compound; space group; case; method; result; lab value
rhombohedral GeTe; R-3m; -; r²SCAN+rVV10; "shear elastic modulus 20 GPa; elastic modulus (E) 49 GPa"; GeTe (R3m): shear modulus = 20 GPa (resonant ultrasound spectroscopy at room temperature), Young's modulus = 50.9 GPa (resonant ultrasound spectroscopy at room temperature)
hexagonal AuBiZn2; P63/mmc; -; r²SCAN+rVV10; net spin moment 0.0 μB/atom; -
rhombohedral Br32Cd17; R-3m; -; r²SCAN+rVV10; bulk modulus B_0 23 GPa; -
orthorhombic Se3Si; Cmcm; -; r²SCAN+rVV10; "density ρ 4.28 g cm⁻³; E_hull (compound itself excluded from the hull) 115 meV/atom; E_coh per atom 3.49 eV/atom; electronic density of states at the Fermi level N(E_F) 0.15 per eV per atom"; -
rhombohedral Ba4O15Ti4Y2; R3; -; r2SCAN; "density ρ 5.77 g cm⁻³; E_coh per atom 6.57 eV/atom"; -
FeCN3H6Se2; P-1; -; r²SCAN+rVV10; E_f -0.3 eV/atom; -
cubic Cl6CuFeRb2; Fm-3m; transition: Néel; HSE06 fit to orders; "mean-field Néel temperature T_N from HSE06 energy mapping 79 K; Curie–Weiss temperature Θ_CW from a spin-model fit to HSE06 energies of magnetic orders -238 K; HSE06 spin-wave bandwidth from exchange constants fitted to magnetic orderings 16 meV; magnon speed from a fit to HSE06 energies of magnetic configurations 12.2 km/s"; -
triclinic Mg3O24P6V4; P-1; -; r²SCAN+U; net spin moment 0.0 μB/atom; -
monoclinic F24Hg6InNaO4Si4; C2; -; HSEsol; calculated energy band gap 3.1 eV; -
orthorhombic Pd3Si3Ti; Pnma; -; r2SCAN; E_f -0.5 eV/atom; -
monoclinic AgAlMn2Te4; C2; -; r²SCAN+rVV10; "maximum magnetic moment on an individual atom 4.18 Bohr magnetons; saturation magnetization 0.00 T; energy by which FM order is favored over the best competing order -373 meV per magnetic atom"; -
MnSi2B2O8; Pnma; -; r²SCAN+U; "shear elastic modulus 56 GPa; elastic modulus (E) 143 GPa"; -
CoMo2F12; P-1; -; r²SCAN+U+rVV10; "shear elastic modulus 14 GPa; elastic modulus (E) 36 GPa"; -
monoclinic C3CaZr5; P21/m; -; r2SCAN; "density ρ 5.19 g cm⁻³; E_hull (compound itself excluded from the hull) 58 meV/atom; E_coh per atom 6.61 eV/atom; electronic density of states at the Fermi level N(E_F) 0.46 per eV per atom"; -
orthorhombic Bi2Cd2Ga2In2Mn3Te8; Pmm2; -; r²SCAN+rVV10; "E(lowest collinear) − E(spin spiral) 3.8 meV per magnetic atom; twist rate of the spin spiral 227 ° per nm; spin-spiral period length 2π/q 16 Å; spin-spiral turn angle between the closest neighbors that turn, measured from collinear alignment 79 degrees"; -
monoclinic GeO2Ti2; C2/m; -; r2SCAN; "density ρ 5.46 g cm⁻³; E_hull (compound itself excluded from the hull) 117 meV/atom; E_coh per atom 5.96 eV/atom; electronic density of states at the Fermi level N(E_F) 0.38 per eV per atom"; -
monoclinic Fe3O8Re; C2; -; r2SCAN; "shear elastic modulus 47 GPa; elastic modulus (E) 119 GPa"; -
orthorhombic Hf3Si5; Cmcm; -; r2SCAN; "density ρ 8.59 g cm⁻³; E_hull (compound itself excluded from the hull) 72 meV/atom; E_coh per atom 5.87 eV/atom; electronic density of states at the Fermi level N(E_F) 0.21 per eV per atom"; -
hexagonal Mn3MoNbP5; P63mc; -; r²SCAN+rVV10; net spin moment 0.0 μB/atom; -
orthorhombic Fe2Se3(001) slab; Pmmn; -; r2SCAN; IP 5.7 eV; -
Ti2VSiP5; P4/nmm; -; r²SCAN+rVV10; E_f -0.7 eV/atom; -
orthorhombic B2C2Mg; Cmce; -; derived from diffusion Monte Carlo on cohesion (with LDA's fixed nodes) and from the RPA on formation and cohesion (on r²SCAN's orbitals); cohesive-energy deficit in the random-phase approximation (RPA) 0.38 eV/atom; -
Fe2AlB2; Pbam; (201) surface; r2SCAN; surface formation energy 2.2 J m⁻²; -
tetragonal NbSe2Ti3; P4mm; -; r2SCAN; net spin moment 0.0 μB/atom; -